1. CaClI (space group #12), P = 1 GPa: HSE06+D3 volume 33.3 Å³ per atom
2. TaAu3 (space group I4/mmm): r2SCAN density of states within about 0.2 eV of the Fermi level 0.363 states/eV per atom, mean Fermi velocity 5.670 10⁵ m/s, Drude plasma energy (mean over directions) 4.378 eV, Drude plasma energy (in the basal plane) 4.406 eV, Drude plasma energy (along c) 4.323 eV, resistivity times mean free path, ρλ (mean over directions) 16.08 10⁻¹⁶ Ω m²
3. MoBiN₃ (space group #63), (001)-plane biaxial strain: -1%: r2SCAN (remark: without LO-TO splitting) top optical phonon 893 cm⁻¹
4. Sr2Ca2Cd2P2BiSb (space group Cm): HSE06 mean distance from the Cd site to its 4 nearest neighbours 2.817 Å
5. WSrBa₂O₆ (space group #225): PBEsol volume 15.8 Å³ per atom
6. IrGe (space group #198): HISS volume 14.1 Å³ per atom [measured: IrGe (Pnma): volume = 15.37 Å³/atom (diffraction)]
7. InAuTi (space group #216): PET-OMAD-S (machine-learned potential) shear modulus (Hill average) 52.08 GPa, Young's modulus (Hill average) 136.6 GPa, elastic constant C11 170.9 GPa, elastic constant C12 95.38 GPa, elastic constant C44 64.60 GPa, Poisson's ratio (Hill average) 0.311
8. VScO₄ (space group #13): r2SCAN+D3(BJ)-ATM energy of formation -3.11 eV per atom
9. Al₂InLi₃Te₆ (space group #82): PET-MAD-S 1.6 (machine-learned potential) elastic constant C44 19.01 GPa, Poisson's ratio (Hill average) 0.291, longitudinal speed of sound in a polycrystal 3.246 km/s, transverse speed of sound in a polycrystal 1.762 km/s, elastic Debye temperature 186.2 K
10. ScAl5N6 (space group P-4m2): PET-MAD-S 1.6 (machine-learned potential) lowest optical phonon at the zone centre (negative if imaginary) 130.6 cm⁻¹, mean lattice thermal conductivity at 300 K 114.5 W/(m K), lattice thermal conductivity across the c axis at 300 K 142.4 W/(m K), lattice thermal conductivity along the c axis at 300 K 58.62 W/(m K), mean lattice thermal conductivity at 300 K with a single isotope of each element 114.6 W/(m K)
11. TiSi₂C₃ (space group #119), +1.5% axial strain in the [001] direction: PBEsol on HSE06 bands + SOC (remark: doubtful) hole mobility at 300 K (mean over directions) 269.4 cm²/(V s), hole mobility at 300 K (along the stress) 345.4 cm²/(V s), hole mobility at 300 K (across the stress, on average) 231.4 cm²/(V s)
12. PbCs₂Cl₂At₂ (space group #139), -2% axial strain in the [110] direction: LDA energy relative to the unstrained cell 1.400 meV/atom, uniaxial stress, positive in tension -0.553 GPa
13. MgSr₅S₆ (space group #12), -1.2% axial strain in the [010] direction: HSE06 lowest optical phonon at the zone centre (negative if imaginary) 92.06 cm⁻¹
14. chalcopyrite CuBSe2 (space group I-42d), +1% biaxial strain in the (001) plane: r2SCAN (remark: without LO-TO splitting) top optical phonon 575 cm⁻¹
15. InYO₂S (space group #99): PBEsol theoretical band gap 1.97 eV
16. ReB2-type OsB₂: r2SCAN resistivity at 300 K 47.8 μΩ cm [measured: OsB2 (orthorhombic, Pmmn): resistivity = 36 μΩ cm (ceramic, 300 K, four-probe ac resistivity)]
17. Sr₃AsSb (space group #59), using the Sr₃AsBi cell parameters: r2SCANh+SOC theoretical smallest direct gap 1.594 eV
18. PtMo₂Nb (space group #131): PBEsol energy of formation -0.22 eV per atom
19. LuPtP (space group P-6m2): r2SCAN (remark: without LO-TO splitting) top optical phonon 330 cm⁻¹
20. LiBO₂ (space group #9): PBEsol energy of formation -2.42 eV per atom [measured: LiBO2 (P21/c): formation enthalpy = -1022 kJ/mol, or -2.648 eV per atom (at 298 K)]
21. solid hydrogen peroxide (HO) (space group P41212): LDA volume 6.5 Å³ per atom [measured: volume = 8.24 Å³/atom (diffraction)]
22. TaTiCN (space group #166): r2SCAN density 10.16 g/cm³, mean distance to the nearest neighbour 2.167 Å, lattice constant a 3.083 Å, lattice constant c 30.36 Å, mean distance from the Ta site to its 6 nearest neighbours 2.193 Å
23. KLi2F3 (space group Immm): HSE06 lowest optical phonon at the zone centre (negative if imaginary) 125.4 cm⁻¹
24. ScCu3In2O6 (space group P-3m1): r2SCAN lattice constant a 3.275 Å, lattice constant c 17.23 Å, density 5.820 g/cm³, mean distance to the nearest neighbour 1.908 Å